hybrid DFT (HSE06) gives Tl3TaS4 (I-43m) a calculated direct gap E$_g$^dir of 3.37 eV. In experiments on Tl3TaS4 (I-43m), the band gap is 2.7 eV (optical absorption edge).
hybrid DFT (HSE06) predicts that trigonal LaInSbN (P3m1) has a calculated direct gap E$_g$^dir of 1.29 eV and a mass density of 6.41 g/cm^3.
hybrid DFT (HSE06) gives orthorhombic RuGaAl (Fdd2) a calculated direct gap E$_g$^dir of 1.61 eV, a calculated band gap with SOC of 0.58 eV, a mass density of 7.98 g/cm^3 and an energy relative to competing phases of -6 meV atom⁻¹.
hybrid DFT (HSE06) predicts that TlGaTe2 (C2/c) has a calculated direct gap E$_g$^dir of 0.91 eV and a calculated band gap with SOC of 0.69 eV. As measured, TlGaTe2 (I4/mcm) has a band gap of 0.84 eV (thermal gap from electrical transport).
hybrid DFT (HSE06) gives cubic Na$_3$BiSe$_4$ (I$\bar{4}$3m) a calculated direct gap E$_g$^dir of 0.76 eV and a calculated band gap with SOC of 0.79 eV.
hybrid DFT (HSE06) predicts that rhombohedral Li$_2$CrO$_4$ (R$\bar{3}$) has a calculated direct gap E$_g$^dir of 4.43 eV.
hybrid DFT (HSE06) predicts that monoclinic AgTa$_3$V$_2$O$_{13}$ (C2) has a calculated direct gap E$_g$^dir of 3.83 eV.
hybrid DFT (HSE06) gives cubic GaN (Pm$\bar{3}$n) a calculated direct gap E$_g$^dir of 2.80 eV, a calculated band gap with SOC of 2.79 eV, a mass density of 4.99 g/cm^3 and an energy relative to competing phases of 147 meV atom⁻¹. Experimentally, GaN (P63mc) has a density of 6.1 g/cm³ (298 K). Experimentally, GaN (hexagonal (C6v)) has a band gap of 3.5 eV (single crystal, direct). Experimentally, GaN (wurtzite, P63mc) has a band gap of 3.3 eV.
hybrid DFT (HSE06) predicts that trigonal Bi$_2$MgO$_6$ (P$\bar{3}$1m) has a calculated direct gap E$_g$^dir of 2.92 eV, a calculated band gap with SOC of 2.81 eV, a mass density of 5.96 g/cm^3 and an energy relative to competing phases of 213 meV atom⁻¹. Experimentally, Bi2MgO6 (P42/mnm) has an optical gap of 1.8 eV (at an unstated temperature, on a degenerate n-type polycrystal). Experimentally, Bi2MgO6 (P42/mnm) has a band gap of 1.8 eV (approximate, n-type conducting).
hybrid DFT (HSE06) gives triclinic CuHfRuNb$_7$O$_{21}$ (P1) a calculated direct gap E$_g$^dir of 2.12 eV.
hybrid DFT (HSE06) predicts that orthorhombic CrSnF$_7$ (C222$_1$) has a calculated direct gap E$_g$^dir of 5.50 eV.
hybrid DFT (HSE06) predicts that cubic Ca$_4$Ru$_6$O$_{19}$ (I23) has a calculated direct gap E$_g$^dir of 1.82 eV and a calculated band gap with SOC of 1.81 eV.
hybrid DFT (HSE06) predicts that orthorhombic WOTe$_7$Cl$_5$ (Pcca) has a calculated direct gap E$_g$^dir of 1.36 eV.
DFT (r2SCAN) predicts that MgAs2O5 (P21/c) has a calculated direct gap E$_g$^dir of 4.77 eV.
HSE06+D3 gives orthorhombic ZnBeTe$_2$ (Pna2$_1$) a calculated direct gap E$_g$^dir of 2.66 eV, a calculated band gap with SOC of 2.34 eV, a mass density of 5.66 g/cm^3 and an energy relative to competing phases of 13 meV atom⁻¹.
hybrid DFT (HSE06) predicts that orthorhombic Na$_2$SiO$_3$ (Cmc2$_1$) has a calculated direct gap E$_g$^dir of 6.09 eV.
hybrid DFT (HSE06) predicts that Hf2O3S (P4/nmm) has a calculated direct gap E$_g$^dir of 3.09 eV.
r2SCANh predicts that hexagonal HfPtGe (P6$_3$mc) has a calculated direct gap E$_g$^dir of 1.09 eV, a calculated band gap with SOC of 0.80 eV, a mass density of 13.09 g/cm^3 and an energy relative to competing phases of 46 meV atom⁻¹.
hybrid DFT (HSE06) gives Cu2SiO3 (P63/m) a calculated direct gap E$_g$^dir of 3.07 eV.
hybrid DFT (HSE06) predicts that cubic In$_4$GeS$_4$ (Pa$\bar{3}$) has a calculated direct gap E$_g$^dir of 2.02 eV and a calculated band gap with SOC of 1.97 eV.
HSEsol gives trigonal InGaTeO$_6$ (P$\bar{3}$1c) a calculated direct gap E$_g$^dir of 3.82 eV, a calculated band gap with SOC of 3.64 eV, a mass density of 6.77 g/cm^3 and an energy relative to competing phases of 16 meV atom⁻¹.
hybrid DFT (HSE06) gives rhombohedral Ca$_2$Be$_3$SnAs$_4$ (R$\bar{3}$m) a calculated direct gap E$_g$^dir of 1.15 eV.
hybrid DFT (HSE06) gives orthorhombic Cu$_3$ScTe$_3$ (Imm2) a calculated direct gap E$_g$^dir of 1.94 eV.
hybrid DFT (HSE06) gives orthorhombic BiScO$_3$ (Pnma) a calculated direct gap E$_g$^dir of 3.45 eV.
hybrid DFT (HSE06) predicts that cubic Bi$_3$O$_4$Cl (I23) has a calculated direct gap E$_g$^dir of 3.77 eV.
r2SCAN+D4 gives trigonal AlTe$_3$ (P$\bar{3}$m1) a calculated direct gap E$_g$^dir of 0.57 eV.
hybrid DFT (HSE06) gives Ba2YAlO5 (P21/m) a calculated direct gap E$_g$^dir of 5.11 eV.
hybrid DFT (HSE06) predicts that monoclinic Nd$_2$GaAlO$_6$ (P2$_1$/c) (remark: 4f levels left out) has a calculated direct gap E$_g$^dir of 6.29 eV.
r2SCANh gives triclinic Bi$_4$Ge$_6$O$_{17}$Se (P1) a calculated direct gap E$_g$^dir of 4.04 eV, a calculated band gap with SOC of 3.63 eV, a mass density of 6.09 g/cm^3 and an energy relative to competing phases of 65 meV atom⁻¹.
hybrid DFT (HSE06) predicts that Sr3Ga2O6 (I4/mmm) has a calculated direct gap E$_g$^dir of 3.59 eV, a mass density of 5.54 g/cm^3 and an energy relative to competing phases of 40 meV atom⁻¹.
hybrid DFT (HSE06) predicts that Rb2Zn2O3 (P21/m) has a calculated direct gap E$_g$^dir of 2.95 eV, a calculated band gap with SOC of 2.95 eV, a mass density of 4.81 g/cm^3 and an energy relative to competing phases of 28 meV atom⁻¹.
r2SCANh gives hexagonal Ge$_2$MoN$_4$ (P6$_3$/mmc) a calculated direct gap E$_g$^dir of 2.19 eV, a calculated band gap with SOC of 1.31 eV, a mass density of 6.21 g/cm^3 and an energy relative to competing phases of -48 meV atom⁻¹.